When rock-salt InAs [Fm-3m] (+2% biaxial strain in the (001) plane) is calculated with HISS, the volume is 23.2 Å³ per atom. As measured, unstrained InAs (F-43m) has a volume of 27.79 Å³/atom (diffraction).

We ran MACE-MPA-0 (machine-learned potential) on MgLa₂SiO₆ [R3̄] and found that its bulk modulus is 170 GPa.

When MgTa₂C [P6₃/mmc] is calculated with HSE06, the density of states within about 0.2 eV of the Fermi level is 0.222 states/eV per atom.

When Ba2Mn2FeCoP4 [C222] is calculated with r²SCAN, the lattice constant a is 5.397 Å, the lattice constant b is 12.35 Å and the lattice constant c is 5.397 Å.

We ran PBEsol on In2B2P3Sb [R3m] (remark: without LO-TO splitting) and found that its highest zone-center phonon is 733 cm⁻¹.

When ZrMnCoGe [F4̄3m] (under biaxial strain of -3% in the (001) plane) is calculated with SevenNet-0 (machine-learned potential), the volume is 14.5 Å³ per atom.

When ordered In₀.₄Al₀.₆N [R3m] (pressurized to 15 GPa) is calculated with r²SCAN, the volume is 11.5 Å³ per atom.

We ran PBEsol on CsK2RbAu2P2 [Pm] (+2% biaxial strain in the (001) plane) (remark: without LO-TO splitting) and found that its highest zone-center phonon is 309 cm⁻¹.

When Pd₃Nb₂O₈ [P1̄] is calculated with HSE06, the volume is 13.7 Å³ per atom.

When MgPtPd₂ [P4/mmm] ((001)-plane biaxial strain: +2%, cell clamped out of plane) is calculated with LAK, the density of states within about 0.2 eV of the Fermi level is 0.908 states/eV per atom and the mean Fermi velocity is 3.785 10⁵ m/s.

When La₃YIn₂Se₃S₃ [Cm] is calculated with r²SCAN, the density of states within about 0.4 eV of the Fermi level is 0.447 states/eV per atom.

When Ac₄N₂TeSeI₂ [Cm] is calculated with PBEsol, the hole mass (harmonic mean over directions) is 1.582 m_e, the highest zone-centre vibration of the computed cell is 458.3 cm⁻¹ and the energy of mixing from Ac2NSeI and Ac2NTeI in the C2/m structure is 10.50 meV/atom.